Simulation summary

At the DFT (r2SCAN) level, a two-dimensional crystal of SnSe (tin selenide) (biaxial in-plane strain ε = +1.2%) shows a calculated E_g (direct) of 1.704 eV. According to DFT (PBEsol), Hg2ZnSe3 (P3m1, No. 156) has an average volume per atom of 26.7 A^3/atom. At the revPBE level, Pb2SiGe3 (P3m1) (+3% biaxial strain in the (0001) plane) shows a calculated energy gap of 0.00 eV. According to DFT-LDA, LiZnSb (lithium zinc antimonide) (P4/nmm, No. 129) (biaxially strained by +1.5% in the (100) plane) (remark: doubtful) has a mean density of states in a window of roughly ±0.2 eV centred on E_F of 0.085 states/eV per atom. At the DFT (PBEsol) level, KNaNiF4 (I4mm, No. 107) (uniaxial [110] strain of +2%) shows a net magnetic moment μ of 0.29 μB/atom. At the DFT (PBE) level, NaAgSe (P4/nmm, No. 129) (+1.5% biaxial strain parallel to (001), zero out-of-plane strain) (remark: doubtful: the pseudopotential, basis or grid may have caused an error; without LO-TO splitting) shows a highest Γ-point phonon frequency of 146 cm⁻¹. Experiment gives KCdF3 (Pnma) at ambient pressure a volume of 16.13 Å³/atom (diffraction). According to DFT (PBEsol), cubic potassium cadmium fluoride (at p = 3 GPa) has an average volume per atom of 16.1 A^3/atom. According to DFT (PBEsol), TiAu2 (I4/mmm, No. 139) (remark: without LO-TO splitting) has a highest Γ-point phonon frequency of 228 cm⁻¹.